Computed values

When W on the Nb site (3-fold site) in Nb3C2I (P-3m1) (doped with 8.33% tungsten) is calculated with PBEsol, the density of states within about 0.4 eV of the Fermi level is 0.498 states/eV per atom.

When a (10-10) slab of WN (P6_3mc) (5.1 Å slab) is calculated with PBEsol (remark: doubtful), the density of states within about 0.4 eV of the Fermi level is 0.808 states/eV per atom.

We ran LDA on SrSi2 (I41/amd) and found that its lattice constant a is 4.357 Å, its lattice constant c is 13.63 Å, its density is 3.690 g/cm³, its mean distance to the nearest neighbour is 2.584 Å and its mean distance from Sr to its 12 nearest neighbours is 3.238 Å. Experimentally, it has a = 4.438, c = 13.83 Å (α-ThSi2 type, high-pressure high-temperature synthesised form, X-ray diffraction) and a density of 3.51 g/cm³ (α-ThSi2 type, high-pressure high-temperature synthesised form, X-ray diffraction).

We ran PET-OMat-S (machine-learned potential) on zinc-blende GaN and found that its volume is 11.8 Å³ per atom. Experimentally, GaN (P63mc) has a volume of 11.52 Å³/atom (diffraction).

We ran PW91 on a (100) film of ZrTiO4 (about 10 Å thick, with Se for the outermost O) and found that its ionization potential is 6.93 eV.

We ran PBEsol on a (0 0 1) slab of monoclinic HfO2 (P2_1/c) (5.2 Å slab) (remark: doubtful: the cells may differ in a second way, such as a distortion that only some of them made, so their differences needn't come from the stated change) and found that its calculated band gap is 4.22 eV. Experimentally, bulk HfO2 (monoclinic, P21/c) has a band gap of 5.8 eV.

We ran HSE06@PBE on a (11-20) slab of Al2PAs (R3m) (7.9 Å slab) and found that its electron affinity is 4.06 eV.

When MgZnV2F10 (C2) is calculated with HSE06, the calculated band gap is 3.27 eV.

We ran PBEsol on the (100) surface of InGaN2 (Pmn21) (5.1 Å film) and found that its electron affinity is 4.83 eV.

When Sb on the W site in WNbSe4 (P-6m2) (1/4 substitution) is calculated with r2SCAN+D3(BJ), the substitution energy is 3.65 eV.

When a substitutional Sc impurity in body-centered cubic Ta (1/32 substitution) is calculated with PET-OMAD-S (machine-learned potential), the substitution energy is 0.70 eV.

We ran PET-OMat-S (machine-learned potential) on MgZr3 (Pm-3m) and found that its energy of formation is 0.02 eV per atom.

We ran PBEsol on Zn substituting for Al in In3AlP4 (R3m) (1 in 4) and found that its calculated widest gap near the Fermi level is 0.994 eV and its calculated gap between filled and empty levels is 0.000 eV. In experiments on In3AlP4 (alloy, P63mc), the band gap is 2.05 eV (nanostructure, 300 K, cathodoluminescence).

When N substituting for O (4-fold site) in InAl3O6 (R3) (4.17% N) is calculated with PBE, the net spin moment of the cell is 1 μB and the largest spin moment on one atom is 0.498 μB.

We ran revTPSS on Ag3Au (P6_3/mmc) (remark: doubtful) and found that its density of states within about 0.4 eV of the Fermi level is 0.234 states/eV per atom.

When ZnMgO2 (C2/m) is calculated with PBEsol+D3(BJ), the calculated widest gap near the Fermi level is 2.143 eV and the calculated gap between filled and empty levels is 2.143 eV. As measured, Mg0.5Zn0.5O (alloy) has a band gap of 4.5 eV (film, metastable solid solution).

When a (100) surface slab of AlIn6 (roughly 12 Å in thickness, outermost In sites occupied by Cd) is calculated with PBE, the mean distance to the nearest neighbour is 3.083 Å, the height between the outermost atoms is 9.467 Å and the distance from a replaced site to the nearest atom of the rest of the film is 2.939 Å.

We ran PBE on a neutral O self-interstitial in AlInO3 (R32) (supercell of 40 atoms) and found that its largest shift of a host atom is 0.728 Å.

When a neutral Sn vacancy in SnSi5 (I-4m2) (30-atom cell, Si-rich) is calculated with SevenNet-0 (machine-learned potential), the defect formation energy is 2.03 eV.

We ran rev-vdW-DF2 on Nb on the Mo site (next to 6 Te) in Mo2STe3 (P-3m1) (1/12 substitution) and found that its lattice constant a is 3.443 Å, its lattice constant c is 27.32 Å, its mean distance from the doped site to its 6 nearest neighbours is 2.763 Å and its change in volume per atom is 0.225 %.

We ran PBEsol on Li substituting for Zn in ZnTe (I-4m2) (under +1.5% of biaxial strain in the (001) plane, 25% Li) and found that its lattice constant a is 4.356 Å, its lattice constant c is 5.925 Å, its mean distance from the doped site to its 4 nearest neighbours is 2.678 Å and its change in volume per atom is -0.134 %.

We ran HSE06 on Al3GaAs4 (Cc) and found that its calculated band gap is 2.10 eV. In the lab, Ga0.25Al0.75As (alloy, F-43m) shows a band gap of 2.0 eV (300 K, indirect, Schottky barrier photoresponse).

When a neutral Ta-on-Mo antisite defect (site 1 of 2) in Mo2WTaS8 (Pmm2) (supercell of 24 atoms) is calculated with LDA, the density of states within about 0.4 eV of the Fermi level is 0.311 states/eV per atom.

We ran PBE on a (11-20) slab of CdSiNSb (P3m1) (5.9 Å slab) and found that its surface energy is 0.38 J/m².